Computed values

SiO2 (silica) (I4/mcm, No. 140) by optB88-vdW => isotropic shear modulus μ (Hill approximation) 28.54 GPa, polycrystalline Young's modulus (Hill) 74.50 GPa [expt.: SiO2 (amorphous, fused silica): Young's modulus 72.4 GPa (298 K); SiO2 (amorphous, glass): shear modulus 31 GPa]
W2Ti2Si3Ge (Pmm2), +1% biaxial strain in the (010) plane by PBEsol => lattice parameter a 3.072 angstrom, b-axis length 7.973 angstrom, lattice parameter c 4.828 angstrom, crystal density 8.711 g/cm3, mean distance to the closest neighbouring atom 2.601 angstrom, minimum first-shell distance around Ti 2.601 angstrom
GaIn2As3 (I-4m2, No. 119), (001) in-plane biaxial strain of +3% by PBE+D3 => computed E_gap 0.00 eV
titanium dioxide-II (Pbcn, No. 60), +0.8% [001] uniaxial strain by MACE-MPA-0 (machine-learned potential) => volume 10.6 Å^3/atom [expt.: unstrained TiO2 (P42/mnm): volume 10.39 Å³/atom (300 K, diffraction)]
YNb (Cm) by MACE-MPA-0 (machine-learned potential) (remark: doubtful: it relaxed to a cell whose proportions differ from the given one's by over 8%) => volume 24.7 Å^3/atom
MnCrSb2 (Pnnm, No. 58) by LDA => computed E_gap 0.00 eV
LiInO2 (lithium indium oxide) (P63/mmc, No. 194) by LDA => formation energy from the elements -1.91 eV atom⁻¹
fluorite-type purple plague by PET-MAD-S 1.6 (machine-learned potential) (remark: without LO-TO splitting) => ω_max(Γ) 248 cm⁻¹
PdIn (Pm-3m) by PBEsol => formation energy from the elements -0.50 eV atom⁻¹ [expt.: formation enthalpy -122.8 kJ/mol, or -0.6364 eV/atom (powder, 320 K, liquid-tin solution calorimetry)]
CsKClI (P4/mmm, No. 123) by PBEsol => lattice parameter a 5.142 angstrom, lattice parameter c 6.856 angstrom, crystal density 3.063 g/cm3, mean distance to the closest neighbouring atom 3.428 angstrom, minimum first-shell distance around Cl 3.428 angstrom, first-shell Cl bond distance (max.) 3.636 angstrom
SnHfSe4 (C2/m, No. 12) by PET-OMat-S+D3(BJ) (machine-learned potential) => volume 25.2 Å^3/atom
Ag2PdSn (Pm) by MACE-MPA-0 (machine-learned potential) => volume 18.4 Å^3/atom
Cu3AuAs2 (P-4m2, No. 115) by LDA => average DOS within approximately ±0.2 eV of the Fermi level 0.342 states/eV per atom
ZrVN2 (R-3m) by r²SCAN+rVV10 => average DOS within approximately ±0.2 eV of the Fermi level 0.487 states/eV per atom, ⟨vF⟩ 4.278 10⁵ m/s
GaInAg7Au (Pm, No. 6) by MACE-MPA-0 (machine-learned potential) => volume 18.6 Å^3/atom
AgRuO3 (Fd-3m, No. 227) by LDA => lattice parameter a 9.887 angstrom, crystal density 7.063 g/cm3, mean distance to the closest neighbouring atom 2.012 angstrom